Simulation summary

Within DFT-PBEsol, a neutral Ge-on-Au antisite in CaAuZn2Ge in I4mm (25-atom cell) is found to have an average DOS within approximately ±0.4 eV of the Fermi level of 0.312 states/eV per atom.
Co4N (cobalt nitride) in Pm-3m was studied in AM05, where its average DOS within approximately ±0.4 eV of the Fermi level equals 1.171 states/eV per atom, its electron spin polarization in an energy window around EF equals -73.06 % and its largest atomic spin magnetic moment equals 1.825 Bohr magnetons. Measurements on Co4N (Pm-3m) find an ordered moment of 1.43 μB (film, for Co, 300 K, XMCD).
A substitutional B impurity at the N site (B_N) in CaCo2NSi2 in I4/mmm (1 in every 5 substituted) was studied in DFT-PBEsol, where its average DOS within approximately ±0.4 eV of the Fermi level equals 0.445 states/eV per atom.
Within DFT-HSE06, a substitutional Sr impurity at the Ca site (Sr_Ca) in Ca2Ni3GaSi4 (calcium nickel gallium silicide) in P-4m2 (1 in every 8 substituted) (remark: doubtful: the cells may differ in a second way, such as a distortion that only some of them made, so their differences needn't come from the stated change) is found to have an average DOS within approximately ±0.4 eV of the Fermi level of 0.282 states/eV per atom.
CO2Ti6 in P-31m was studied in DFT-PBEsol, where its average DOS within approximately ±0.4 eV of the Fermi level equals 0.822 states/eV per atom.
Within optB88-vdW, HfSTe in P-3m1 (remark: doubtful) is found to have an average DOS within approximately ±0.4 eV of the Fermi level of 0.253 states/eV per atom.
Within DFT-r2SCAN, a substitutional Al impurity at the Ga site (Al_Ga) (next to 4 Au and 8 Rh) in intermetallic MnRh4AuGa2 in P4/mmm (1 in every 8 substituted) is found to have an average DOS within approximately ±0.4 eV of the Fermi level of 0.761 states/eV per atom, an electron spin polarization in an energy window around EF of 26.53 %, a total spin moment ms of the cell of 13.18 Bohr magnetons and a largest atomic spin magnetic moment of 3.478 Bohr magnetons.
Within DFT (LDA), a neutral N interstitial in CaLa2CSn in P4/mmm (30-atom cell) is found to have an average DOS within approximately ±0.4 eV of the Fermi level of 0.414 states/eV per atom.
A substitutional Zn impurity at the Fe site (Zn_Fe) (site 2 of 3) in intermetallic Hf6Fe5Ni in C2/m (1 in every 10 substituted) was studied in r²SCAN+rVV10 (remark: doubtful: the cells may be in different spin or electronic states, so their differences needn't come from the stated change), where its average DOS within approximately ±0.4 eV of the Fermi level equals 0.617 states/eV per atom and its total spin moment ms of the cell equals 4.947 Bohr magnetons.
intermetallic Ta6Nb in R-3 was studied in r²SCAN+SOC, where its average DOS within approximately ±0.4 eV of the Fermi level equals 1.321 states/eV per atom.
intermetallic W2NiIr3Co2 in Pm was studied in AM05, where its average DOS within approximately ±0.4 eV of the Fermi level equals 0.767 states/eV per atom.
Within DFT-HSE06, ordered Mg0.5Zn0.5TiPd2 in R-3m is found to have an average DOS within approximately ±0.4 eV of the Fermi level of 0.597 states/eV per atom.
Within DFT (LDA), MnFeB8 (manganese iron boride) in P2/m is found to have an average DOS within approximately ±0.4 eV of the Fermi level of 0.287 states/eV per atom, an electron spin polarization in an energy window around EF of -2.13 % and a largest atomic spin magnetic moment of 0.428 Bohr magnetons.
Within DFT-HSE06, a substitutional P impurity at the S site (P_S) in Sc4ZnS2 (scandium zinc sulfide) in P21/m (1 in every 8 substituted) is found to have an average DOS within approximately ±0.4 eV of the Fermi level of 0.462 states/eV per atom.
Within r²SCAN+SOC, a neutral Pt vacancy (site 5 of 5) in Ru2Pt5AgAl7 in Cm (45-atom cell) is found to have an average DOS within approximately ±0.4 eV of the Fermi level of 0.448 states/eV per atom.
A substitutional As impurity at the Ge site (As_Ge) (next to 2 Ge and 2 Sn) in CGe4Sn in I-4m2 (1 in every 20 substituted) was studied in DFT-PBEsol, where its average DOS within approximately ±0.4 eV of the Fermi level equals 0.226 states/eV per atom.
Within DFT (LDA), Mn2Nb Laves phase is found to have an average DOS within approximately ±0.4 eV of the Fermi level of 1.448 states/eV per atom.
ScAu8Ag2 in C2/m was studied in r²SCAN+D3(BJ), where its average DOS within approximately ±0.4 eV of the Fermi level equals 0.268 states/eV per atom.
Within DFT-PBEsol, a substitutional Rh impurity at the Si site (Rh_Si) (6-fold site) in Pt2Si3 (platinum silicide) in P63/mmc (1 in every 18 substituted) is found to have an average DOS within approximately ±0.4 eV of the Fermi level of 0.329 states/eV per atom.
Within DFT-HSE06, P substituting for S in La3Bi2S in P-3m1 (1 in 4) is found to have an average DOS within approximately ±0.4 eV of the Fermi level of 0.267 states/eV per atom.
intermetallic TiTaNbCo9 in Amm2 was studied in DFT-r2SCAN, where its average DOS within approximately ±0.4 eV of the Fermi level equals 0.903 states/eV per atom.
YAlGe (yttrium aluminum germanide) in I4/mmm was studied in MVS, where its average DOS within approximately ±0.4 eV of the Fermi level equals 0.326 states/eV per atom.
Within DFT-r2SCAN, a neutral Ti monovacancy (V_Ti) in TiFeSi (titanium iron silicide) in P-62m (27 atoms per supercell) is found to have an average DOS within approximately ±0.4 eV of the Fermi level of 0.686 states/eV per atom, an electron spin polarization in an energy window around EF of -16.98 %, a total spin moment ms of the cell of 11.71 Bohr magnetons and a largest atomic spin magnetic moment of 2.088 Bohr magnetons.
A neutral In monovacancy (V_In) in intermetallic ScCuIn in P63/mmc (36 atoms per supercell) was studied in DFT-HSE06, where its average DOS within approximately ±0.4 eV of the Fermi level equals 0.433 states/eV per atom.
Within DFT-HSE06, a (11-20)-oriented surface of ScTe (scandium telluride) in P63/mmc (6.1 Å thick) is found to have an average DOS within approximately ±0.4 eV of the Fermi level of 0.509 states/eV per atom.
Within DFT-r2SCAN, a substitutional Sc impurity at the Zr site (Sc_Zr) in ZrNi2P2 (zirconium nickel phosphide) in I4/mmm (1 in every 5 substituted) is found to have an average DOS within approximately ±0.4 eV of the Fermi level of 0.321 states/eV per atom.
A substitutional Cu impurity at the Co site (Cu_Co) (site 3 of 3) in FeCo3B4 (iron cobalt boride) in Pm (16.7% Cu doping) was studied in DFT (LDA), where its average DOS within approximately ±0.4 eV of the Fermi level equals 0.496 states/eV per atom, its electron spin polarization in an energy window around EF equals -9.36 %, its total spin moment ms of the cell equals 0.564 Bohr magnetons and its largest atomic spin magnetic moment equals 0.344 Bohr magnetons.
Within DFT-PBEsol, Ge substituting for In (site 2 of 2) in Ca9In3O2 in P-3m1 (1 in 6) is found to have an average DOS within approximately ±0.4 eV of the Fermi level of 0.634 states/eV per atom.
A substitutional Ge impurity at the As site (Ge_As) (8-fold site) in Zr3Ti4As4 (zirconium titanium arsenide) in Immm (8.33% Ge doping) was studied in optB88-vdW, where its average DOS within approximately ±0.4 eV of the Fermi level equals 0.743 states/eV per atom.
A neutral Se monovacancy (V_Se) (site 3 of 4) in Hf2Se4TaTe2 in P3m1 (36 atoms per supercell) was studied in HSE06+D3(BJ), where its average DOS within approximately ±0.4 eV of the Fermi level equals 0.312 states/eV per atom.
intermetallic Sc2PdCu in Fm-3m was studied in DFT-r2SCAN, where its average DOS within approximately ±0.4 eV of the Fermi level equals 0.665 states/eV per atom.
L12 Pt3In in Pm-3m was studied in DFT-PBEsol, where its average DOS within approximately ±0.4 eV of the Fermi level equals 0.669 states/eV per atom.